Simulation summary

With optB88-vdW, we obtain for a 2D form of Sb<sub>2</sub>S<sub>3</sub> (antimony(III) sulfide) (space group R-3m, rhombohedral) (2 layers) an electron affinity of 5.32 eV.

With GGA-PBE, we obtain for a neutral C interstitial in Nb6CN2 (space group P-3m1) (36-atom cell, from the pure elements) (remark: doubtful: it includes the strain energy of another functional's geometry) a formation energy of -0.25 eV.

With RPBE, we obtain for neutral Al on the Y site (AlY) (site 1 of 2) in Y<sub>2</sub>ScAlN<sub>4</sub> (space group P2/m, monoclinic) (32-atom cell, from the pure elements) (remark: doubtful: it includes the strain energy of another functional's geometry) a formation energy of 1.50 eV.

Calculations on GeCrTe<sub>3</sub> (space group R-3, rhombohedral) with r2SCAN+rVV10 yield a magnetic moment of 0.60 μB per atom. Measurements on GeCrTe3 (R-3) find a saturation moment per atom of 0.6 μB (layered van der Waals honeycomb, single crystal, 2 K, isothermal magnetization).

With GGA-PBEsol, we obtain for CoNi<sub>3</sub>Si<sub>2</sub> (010) (space group P2<sub>1</sub>/m, monoclinic) (7.3 Å film) a work function of 5.05 eV.

With SevenNet-0 (machine-learned potential), we obtain for a neutral Hf vacancy in HfO2 (space group P42/nmc) (under -3% of biaxial strain in the (001) plane, 24-atom cell, O-rich) a formation energy of 4.49 eV.

With r²SCAN, we obtain for Mn substituting for Fe in rhombohedral BiFeO3 (space group R3c) (1 in 6) a lattice constant a of 5.607 Å, a lattice constant c of 13.86 Å, a mean distance from the doped site to its 6 nearest neighbours of 2.017 Å and a change in volume per atom of -0.130 %.

Calculations on NiSi (nickel monosilicide) (space group Pmmn, orthorhombic) with AM05 yield a density of states at the Fermi level of 0.272 states/eV per atom and a mean Fermi velocity of 5.783 10⁵ m/s.

Calculations on a Ga substitutional on Cu (GaCu) in CuTi<sub>2</sub>S<sub>4</sub> (space group I4<sub>1</sub>/amd, tetragonal) (1 in 4) with GGA-PBE yield a density of states within about 0.4 eV of the Fermi level of 0.544 states/eV per atom.

Calculations on Ge<sub>2</sub>BiSbTe<sub>5</sub> (space group Cm, monoclinic) with GGA-PBEsol yield a volume of 30.7 Å³ per atom.

With GGA-PBEsol, we obtain for a Ge substitutional on Al (GeAl) in LaYAl<sub>2</sub>O<sub>6</sub> (space group R32, rhombohedral) (1 in 8) (remark: doubtful) a net spin moment of the cell of 0.401 μB and a largest spin moment on one atom of 0.024 μB.

Calculations on Fe<sub>2</sub>Ni (space group P-3m1, trigonal) with GGA-PBE yield a density of states within about 0.4 eV of the Fermi level of 1.188 states/eV per atom, a spin polarisation near the Fermi level of -53.85 % and a largest spin moment on one atom of 2.548 μB.